Computed values

Calculations on InCu in P63/mmc (at 10 GPa) with AM05 yield an average volume per atom of 16.7 Å³ per atom.

With DFT-PBEsol, we obtain for ScLiS2 in P3m1 an average volume per atom of 19.0 Å³ per atom.

Calculations on NbWHfC3 in P3m1 with HISS+SOC yield an average volume per atom of 13.9 Å³ per atom.

Calculations on rhombohedral Sb<sub>2</sub>S<sub>2</sub>Te in No. 166 (+0.75% biaxial strain in the (0001) plane) with optB86b-vdW yield an average volume per atom of 27.0 Å³ per atom.

With DFT (LDA), we obtain for Y2NiMg in P4/mmm an average volume per atom of 21.9 Å³ per atom.

With SOGGA, we obtain for tetragonal Zr<sub>4</sub>Ta<sub>4</sub>ZnAu<sub>3</sub> in No. 107 an average volume per atom of 18.3 Å³ per atom.

Calculations on orthorhombic CrWSi<sub>4</sub> in No. 22 with SevenNet-l3i5 (machine-learned potential) yield an average volume per atom of 13.0 Å³ per atom.

With MACE-MPA-0 (machine-learned potential), we obtain for Ta2VCo in Immm an average volume per atom of 14.9 Å³ per atom.

Calculations on solid hydrogen peroxide (HO) with rVV10 yield an average volume per atom of 7.6 Å³ per atom. Experiment gives HO (P41212) a volume of 8.24 Å³/atom (diffraction).

With SevenNet-0 (machine-learned potential), we obtain for orthorhombic LaYMo<sub>2</sub>N<sub>6</sub> in No. 38 (-2.25% biaxial strain in the (010) plane) an average volume per atom of 14.3 Å³ per atom.

With rev-vdW-DF2, we obtain for rhombohedral indium monoselenide (at 4 GPa) an average volume per atom of 26.8 Å³ per atom.

With rVV10+SOC, we obtain for trigonal ordered Si<sub>0.5</sub>Ge<sub>0.5</sub> in No. 156 an average volume per atom of 22.2 Å³ per atom.

Calculations on triclinic antimony tribromide in No. 2 (at 1 GPa) with HSE06+D3(BJ) yield an average volume per atom of 31.6 Å³ per atom. In the lab, SbBr3 (P212121) at ambient pressure shows a volume of 34.39 Å³/atom (diffraction).

Calculations on tetragonal ZrIn<sub>2</sub>Ga in No. 139 (at 1.5 GPa) with DFT-PBEsol yield an average volume per atom of 19.8 Å³ per atom.

Calculations on Cu2Si in P-62m with DFT-r2SCAN yield an average volume per atom of 12.0 Å³ per atom.

Calculations on tetragonal HfTaTi<sub>2</sub>N<sub>4</sub> in No. 139 with PET-OMAD-S (machine-learned potential) yield an average volume per atom of 10.2 Å³ per atom.

Calculations on rhombohedral ordered In<sub>0.4</sub>Al<sub>0.6</sub>P in No. 160 with DFT-r2SCAN yield an average volume per atom of 22.5 Å³ per atom.

With r²SCAN+rVV10, we obtain for tetragonal dimanganese boride in No. 140 an average volume per atom of 8.5 Å³ per atom. Experiment gives it a volume of 9.29 Å³/atom (diffraction).

Calculations on orthorhombic Ca<sub>2</sub>MgO<sub>3</sub> in No. 71 (at 1.5 GPa) with DFT-PBEsol yield an average volume per atom of 12.1 Å³ per atom.

Calculations on tetragonal YZrSn in No. 129 with optB88-vdW yield an average volume per atom of 26.4 Å³ per atom.

Calculations on orthorhombic TaNb<sub>2</sub>MoCo<sub>2</sub> in No. 42 with SevenNet-l3i5 (machine-learned potential) yield an average volume per atom of 15.3 Å³ per atom.

With DFT-r2SCAN, we obtain for monoclinic Sc<sub>4</sub>S<sub>3</sub>O<sub>3</sub> in No. 5 an average volume per atom of 17.2 Å³ per atom.

With CHGNet 0.3.0 (machine-learned potential), we obtain for tetragonal dicobalt boride in No. 140 an average volume per atom of 8.7 Å³ per atom. Experimentally, Co2B (I4/mcm) has a volume of 8.85 Å³/atom (diffraction).

With DFT-PBEsol, we obtain for Mg2ScZrAu2Cu2 in P-4m2 an average volume per atom of 17.0 Å³ per atom.

Calculations on triclinic NaCuHgSnSSe<sub>3</sub> in No. 1 with DFT-r2SCAN yield an average volume per atom of 26.5 Å³ per atom.

Calculations on tetragonal Ca<sub>4</sub>PbTe<sub>5</sub> in No. 139 with DFT-PBEsol yield an average volume per atom of 31.7 Å³ per atom.

With DFT-PBEsol, we obtain for Fe2CoPtNi2 in P4mm an average volume per atom of 11.6 Å³ per atom.

With DFT-HSE06, we obtain for orthorhombic RhIn<sub>2</sub> in No. 36 (-3% uniaxial strain along [001]) an average volume per atom of 21.9 Å³ per atom.

With MS1, we obtain for rhombohedral ZnY<sub>2</sub>GeO<sub>6</sub> in No. 148 an average volume per atom of 11.3 Å³ per atom.

With DFT-r2SCAN, we obtain for IrRhZnSn in F-43m an average volume per atom of 15.1 Å³ per atom.

Calculations on Sn3Se2Te in C2/c with DFT-PBEsol yield an average volume per atom of 27.8 Å³ per atom.

Calculations on cubic ordered ZnTe<sub>0.75</sub>Se<sub>0.25</sub> in No. 215 with PET-MAD-S 1.6 (machine-learned potential) yield an average volume per atom of 27.0 Å³ per atom.